When HfSi3C4 in P3m1, no. 156 (at 1.5 GPa) is calculated with SevenNet-l3i5 (machine-learned potential), the average volume per atom is 11.8 Å3/atom.

We ran PBE+D3(BJ) on Mo2PS2 in R-3m (at 1.5 GPa) and found that its density of states N(E) averaged over approximately EF ± 0.2 eV is 0.652 states/eV per atom.

When gallium antimonide is calculated with DFT-LDA, the bulk modulus K is 56 GPa. Experiment gives GaSb (F-43m) a bulk modulus of 56.4 GPa (single crystal, 298 K, from single-crystal elastic constants).

When Si3Ge2Sn in P3m1, no. 156 (+3.6% biaxial strain in the (0001) plane) is calculated with DFT (PBEsol), the (0001) out-of-plane strain is -1.570 %.

We ran r2SCAN meta-GGA on Sn2HgMg2S5 in I4/mmm, no. 139 (remark: doubtful) and found that its density of states N(E) averaged over approximately EF ± 0.2 eV is 0.170 states/eV per atom.

We ran DFT (PBE) on Sn2GeSi in P3m1, no. 156 and found that its density of states N(E) averaged over approximately EF ± 0.2 eV is 0.252 states/eV per atom.

We ran PET-OMat-S+D3(BJ) (machine-learned potential) on HgZnSTe in Pmm2, no. 25 (+3% shear strain between [100] and [001]) and found that its energy difference ΔE with respect to the unstrained lattice is 1.883 meV atom⁻¹ and its shearing stress (τ) is 0.723 GPa.

When HfSiC2 in P3m1, no. 156 (+1% uniaxial strain along [0001]) is calculated with HSE06@PBE, the computed Eg is 1.82 eV.

We ran GW (G0W0@PBEsol) on Al2GaN3 in P-3m1, no. 164 (+3.6% biaxial strain in the (10-10) plane, other dimensions held) and found that its computed minimum vertical band gap is 4.540 eV. When Al2GaN3 (alloy, P63mc) is measured, the band gap is 4.87 eV (film, optical transmittance and reflectance).

We ran PET-OMat-S (machine-learned potential) on GePbCSn in Pmm2, no. 25 (remark: without LO-TO splitting) and found that its highest optical phonon frequency at Γ is 498 cm⁻¹.

We ran SevenNet-l3i5 (machine-learned potential) on sodium magnesium fluoride in Pnma, no. 62 and found that its average volume per atom is 11.7 Å3/atom. When it is measured, the volume is 11.29 Å³/atom (diffraction).

We ran r2SCAN meta-GGA on Ba3SnTa2O9 in P-3m1 (remark: doubtful: it includes the strain energy of another functional's geometry) and found that its E_form is -2.96 eV/atom.

We ran optB86b-vdW on Ti2VHfO8 in Cmm2, no. 35 (-0.5% biaxial strain in the (100) plane) and found that its net magnetic moment μ is 0.08 μB per atom.

We ran PET-OMAD-S (machine-learned potential) on Co2Rh2Ru2TiTa in Pmmm, no. 47 and found that its average volume per atom is 13.1 Å3/atom.

We ran DFT (PBE) on Ti2YKO6 in Amm2, no. 38 and found that its me* is 1.76 mₑ.

When BaSrHfZrO6 in Pmmm (+0.5% uniaxial strain along [001]) is calculated with DFT-LDA (remark: doubtful), the mh* (harmonic average over directions) is 1.197 mₑ.

We ran PBE+U on Ba3HfTi2O9 in Amm2 and found that its computed Eg is 2.86 eV.

When ε-cobalt monosilicide is calculated with LAK, the average volume per atom is 10.7 Å3/atom.

We ran DFT (PBE) on a 2D form of BiSbS3 (+1.5% uniaxial strain in its plane, at right angles to a shortest lattice vector) (remark: doubtful) and found that its EA is 5.36 eV.

When a 2D form of Sn2MgO3 is calculated with r2SCAN meta-GGA, the EA is 2.57 eV.

When Fe5Mn5Si2C2 in Cmcm, no. 63 is calculated with DFT (PBE), the maximum local spin moment is 2.290 Bohr magnetons.

We ran HSE06@PBE on CdSnO2 in P4mm (on the lattice of MgSnO2) and found that its computed Eg is 1.09 eV.

When CLYC (CLYC) (at 1.5 GPa) is calculated with DFT (PBE), the lowest optical-branch frequency at the BZ center (negative for an imaginary mode) is 45.52 cm⁻¹ and the mean high-frequency relative permittivity is 3.002.

We ran Stillinger-Weber (force field) on Cd3ZnS4 in Pm, no. 6 (P1 order with 42% unlike pairs) and found that its average volume per atom is 23.5 Å3/atom.

We ran DFT (PBEsol) on IrVSi2 in Pmc21, no. 26 (-3% biaxial strain in the (001) plane, other dimensions held) and found that its density of states N(E) averaged over approximately EF ± 0.2 eV is 0.495 states/eV per atom, its energy difference ΔE with respect to the unstrained lattice is 41.15 meV atom⁻¹ and its mean biaxial stress (tension positive) is -17.61 GPa.

When In4CuAg3 in Pmm2, no. 25 is calculated with r2SCAN meta-GGA, the average volume per atom is 20.4 Å3/atom.

When Ca3CTe in Pm-3m, no. 221 is calculated with TPSS (remark: doubtful), the polycrystalline longitudinal elastic wave velocity vl is 5.245 km s⁻¹, the polycrystalline transverse sound velocity is 3.300 km s⁻¹ and the θD from elastic constants is 367.6 K.

When TaVSe5 in I4mm is calculated with DFT (PBEsol), the net magnetic moment μ is 0.02 μB per atom.

We ran DFT (PBEsol) on Ti3Ni3Al2 in Pm (+2% uniaxial strain along [001]) and found that its density of states N(E) averaged over approximately EF ± 0.2 eV is 0.879 states/eV per atom, its energy difference ΔE with respect to the unstrained lattice is 3.306 meV atom⁻¹ and its uniaxial stress σ (positive in tension) is 3.868 GPa.

When Sr2H2ClBr in P4mm, no. 99 is calculated with PET-OMAD-S (machine-learned potential), the lowest optical-branch frequency at the BZ center (negative for an imaginary mode) is 88.23 cm⁻¹.

When LaPt2B in P6222 is calculated with DFT (PBE), the computed Eg is 0.00 eV.

When gallium arsenide (+0.75% biaxial strain in the (110) plane) is calculated with bond-order (force field), the average volume per atom is 22.9 Å3/atom. In experiments on unstrained GaAs (F-43m), the volume is 22.59 Å³/atom (diffraction).